[LDA] Ga₂FeMoGe₂ in P4̄m2, uniaxially strained by -0.8% along [100]: density of states within about 0.2 eV of the Fermi level = 0.778 states/eV per atom, spin polarisation near the Fermi level = -12.38 %, largest spin moment on one atom = 1.465 μB, energy relative to the unstrained cell = 0.203 meV/atom, uniaxial stress, positive in tension = -0.596 GPa
[PBE+U] V₂Sr₃BaO₉ in P6₃/mmc: net magnetic moment = 0.00 μB per atom
[SevenNet-0 (machine-learned potential)] NbTiPb₂O₆ in P4/mmm: lowest optical phonon at the zone centre (negative if imaginary) = -90.35 cm⁻¹
[PBEsol] barium triselenide (BaSe₃) in P4̄2₁m, uniaxially strained by +1.5% along [100]: lowest optical phonon at the zone centre (negative if imaginary) = 57.08 cm⁻¹
[PET-OMAD-S (machine-learned potential)] hafnium orthosilicate (HfSiO₄) in Cmmm (remark: without LO-TO splitting): highest zone-center phonon frequency = 848 cm⁻¹ [measured: HfSiO4 (I41/amd): highest zone-centre phonon = 1022 cm⁻¹ (powder, Raman spectroscopy)]
[PBEsol] Al₂Ga₃InP₆ in P4̄m2, biaxially strained by -3% in the (110) plane, cell otherwise fixed (remark: doubtful): mean electronic relative permittivity = 9.748, long-wavelength refractive index (mean over directions) = 3.122
[PET-OMat-S (machine-learned potential)] Pt3IrAl4 in R3 (remark: without LO-TO splitting): highest zone-center phonon frequency = 352 cm⁻¹
[GLLB-SC] ZrHfSi₂O₈ in Amm2, under an applied pressure of 3 GPa: calculated band gap = 5.53 eV